At the r²SCAN+D4 level, V₂CAs (#194) shows a longitudinal velocity of sound of 7.69 km s⁻¹, a shear wave velocity of 4.45 km s⁻¹ and a Debye temperature (Θ_D) of 644 K. In experiments on V2CAs (P63/mmc), the Debye temperature is 444 K (211 MAX phase, calorimetric).
According to MS2, cubic barium stannate (#221) has a longitudinal velocity of sound of 6.21 km s⁻¹, a shear wave velocity of 3.70 km s⁻¹ and a Debye temperature (Θ_D) of 503 K. When it is measured, the longitudinal speed of sound is 6.373 km/s (polycrystal, 95% dense, ultrasonic pulse-echo), the transverse speed of sound is 3333 m/s (cubic perovskite) and the Debye temperature is 522 K (cubic, ceramic, from elastic constants).